Calculated properties

Cu3Pt(100) slab (space group No. 139), 3.7 Å thick film / HSE06 / work function 4.81 eV
InCu8(110) slab (space group No. 139), 11.0 Å thick film / HISS / work function 4.21 eV
GaAl3As2Sb2 (space group Cm) / HSE06 / lattice constant a 13.91 Å / lattice constant b 4.186 Å / lattice constant c 7.246 Å / density 4.347 g/cm³ / mean distance to the nearest neighbour 2.516 Å / β of the conventional cell 100.0 °
InAgAuPd(100) slab (space group No. 119), 10.4 Å thick film / optPBE-vdW / work function 4.59 eV
Pd5Se (space group No. 12) / HSE06 / calculated band gap 0.00 eV
Pb4CuMg7 (space group No. 44), middle one of the dopant pairs / vdW-DF3-opt2 (remark: doubtful: it includes the strain energy of another functional's geometry) / interaction energy of the pair (negative for attraction) 0.062 eV
AlGe2Sb (space group No. 122) / r²SCAN / formation energy 0.01 eV/atom
Nb2Fe2O7(010) slab (space group No. 12), 8.1 Å thick film / r²SCAN / surface energy 0.53 J/m2
Al6CrTi (space group No. 123) / HISS / density of states within about 0.4 eV of the Fermi level 0.251 states/eV per atom / spin polarisation near the Fermi level -29.53 % / largest spin moment on one atom 3.404 μB
Hg2As3Br(100) slab (space group No. 15), 8.0 Å thick film / LDA (remark: doubtful: it includes the strain energy of another functional's geometry) / surface energy 0.41 J/m2
Nb4HfC3 (space group No. 194) / rev-vdW-DF2 (remark: doubtful: it includes the strain energy of another functional's geometry) / formation energy -0.54 eV/atom
Mo2AsS2(110) slab (space group No. 11), 11.2 Å thick film / r2SCAN+SOC (remark: doubtful: the cell's symmetry or starting geometry may have kept it from a lower structure) / work function 3.80 eV
Zn2BeTe2Se (space group No. 8) / HSE06 / formation energy -0.61 eV/atom
polar orthorhombic zirconium dioxide / HISS / calculated widest gap near the Fermi level 6.416 eV / calculated gap between filled and empty levels 6.416 eV; vs measured: ZrO2 (phase not stated): band gap 5.8 eV
In3BiSe6(010) slab (space group No. 11), 4.1 Å thick film / LDA / calculated band gap 1.30 eV
WV2Si6 (space group No. 21) / r²SCAN / volume 12.8 Å³/atom
Pd2HfMg (space group No. 194), neutral point defect Pd_Mg, 32-site supercell / r²SCAN / mean outward shift of the defect site's first shell of neighbours 0.027 Å / largest shift of a host atom 0.120 Å
tricopper silicide, (0001) thin film, thickness: approx. 8 Å / LDA / density of states within about 0.2 eV of the Fermi level 0.273 states/eV per atom
Al2AgAu2La (space group No. 164) / rev-vdW-DF2 (remark: doubtful: it includes the strain energy of another functional's geometry) / formation energy -0.61 eV/atom
Pd3K3Rb3SiC5 (space group No. 157), close dopant pair / LC-ωPBE / calculated widest gap near the Fermi level 5.612 eV / calculated gap between filled and empty levels 5.612 eV
Al5PSb4 (space group Imm2) / PET-MAD-S 1.6 (machine-learned potential) / formation energy -0.32 eV/atom
AgCs5Br4(110) slab (space group No. 139), 10.8 Å thick film / PET-OMat-S (machine-learned potential) / surface energy 0.07 J/m2
GaIn5PSb5 (space group No. 8) / r²SCAN / lattice constant a 14.94 Å / lattice constant b 4.502 Å / lattice constant c 12.80 Å
CaRh2GaGe (space group P4/nmm), (100) surface, 4.1 Å film / vdW-DF / work function 3.18 eV
RuCu3Al4 (space group P4/mmm), neutral Cu-on-Ru antisite, 32-atom cell, from the pure elements / vdW-DF-cx (remark: doubtful: it includes the strain energy of another functional's geometry) / formation energy 0.94 eV
Ga4CoIr2 (space group No. 166), point defect Rh_Ir, substitution level 1/8 / r²SCAN / lattice constant a 4.182 Å / lattice constant c 20.08 Å / mean distance from the doped site to its 11 nearest neighbours 2.636 Å / change in volume per atom -0.214 %
AgRu5Y6(001) slab (space group No. 71), 21.5 Å thick film / WC / work function 3.15 eV
Mo2TaN3 (space group No. 162), neutral point defect Vac_N, 36-site supercell / PBEsol (remark: doubtful: the average over energy may be far from the value at the Fermi level itself, and can even change the other way) / density of states within about 0.4 eV of the Fermi level 0.403 states/eV per atom
distrontium cerate(100) slab (space group No. 55), 9.1 Å thick film / sX-LDA / electron affinity 2.99 eV
Au6Sr2Ba (space group No. 191) / PET-OMat-S (machine-learned potential) / bulk modulus 46 GPa
PbTaSe2 (space group No. 63) / r²SCAN / volume 24.5 Å³/atom; vs measured: PbTaSe2 (P-6m2): volume 23.96 Å³/atom (diffraction)
Ge5Si2C (space group No. 35), point defect As_C, substitution level 1/4 / PBEsol / density of states within about 0.4 eV of the Fermi level 0.169 states/eV per atom